| Formula | Symmetry | System | Theory | Cell volume per atom [Å³/atom] | observed |
|---|---|---|---|---|---|
| GdVxTi1−xO3 (x = 0.5) | Pnma | statistically disordered mixed crystal | r2SCAN+U | 12 | - |
| Sr2CuF6 | Cmce | - | DFT-r2SCAN | 15 | volume = 14.88 Å³/atom (diffraction) |
| Ni0.333Zn2.667V2O8 | Cmce | statistically disordered mixed crystal | r2SCAN+U | 11 | - |
| BaYGa | Cmcm | - | r2SCAN+rVV10 | 36 | - |
| Cu2.667Ag0.333AsS4 | Pmn2_1 | statistically disordered mixed crystal | DFT-r2SCAN | 19 | - |
| YInO3 | Ia-3 | random alloy | DFT-r2SCAN | 14 | - |
| YTa2N4 | Cmcm | - | DFT-r2SCAN | 12 | - |
| Cu2HgSiSeS3 | Pmn2_1 | statistically disordered mixed crystal | DFT-r2SCAN | 20 | - |
| RhBi3 | Cmcm | - | r2SCAN+rVV10 | 26 | - |
| BaPdSn3 | I4mm | - | DFT-r2SCAN | 27 | - |
| CaAl3GaO7 | C2/c | statistically disordered mixed crystal | DFT-r2SCAN | 13 | - |
| (LuxIn1−x)2Si2O7 (x = 0.9) | C2/m | statistically disordered mixed crystal | DFT-r2SCAN | 12 | - |